When RhGa3P2 (space group P3m1) is calculated with r2SCAN+rVV10, the volume is 18 Å³/atom. When Al3NbO6 (space group P1) (without spin polarization) is calculated with DFT (r2SCAN), the volume is 10 Å³/atom. We ran DFT (r2SCAN) on InWN3 (space group P21) and found that its shear modulus is 28 GPa and its Young's modulus is 73 GPa. We ran a fit to the RPA's screening (on r2SCAN's bands) on spinel Y2MgS4 (space group Fd-3m) and found that its inverse range of the screening is 1.24 Å⁻¹. We ran r2SCAN+DMFT at 600 K with J = 0.4 eV and a fixed double counting, paramagnetic on LiNbFeGa (space group F-43m) (j: 0.4, double counting: fixed, bands: r2scan, kelvin: 600) and found that its paramagnet's gap by DMFT is 0.0 eV, its mass enhancement by DMFT is 1.43, its electronic heat capacity coefficient γ by DMFT, per formula unit is 13.5 mJ/(mol K²), its paramagnet's largest lasting local moment along one axis by DMFT is 0.44 μB and its largest instantaneous local moment along one axis by DMFT is 1.70 μB. We ran r2SCAN+rVV10 on WAl2As4 (space group Pmn21) and found that its formation energy is -0.3 eV/atom. When YBO3 (space group Pnma) is calculated with DFT (r2SCAN), the bulk modulus is 132 GPa. In the lab, YBO3 (monoclinic pseudo-vaterite, C2/c) shows a bulk modulus of 164 GPa (high-pressure powder XRD). When ReTeS (space group F-43m) is calculated with r2SCAN+rVV10, the net magnetic moment is 0.0 μB/atom. We ran r2SCAN+U on RbFeO2 (space group Pbca) and found that its bulk modulus is 58 GPa. We ran r2SCAN+rVV10 on ZrSn2Se6 (space group P21/m) and found that its formation energy is -0.8 eV/atom. We ran r2SCAN+rVV10 on MgMoF8 (space group P-1) and found that its formation energy is -2.9 eV/atom. When PtAu2MoO6 (space group Pca21) (without spin polarization) is calculated with DFT (r2SCAN), the calculated band gap is 0.7 eV.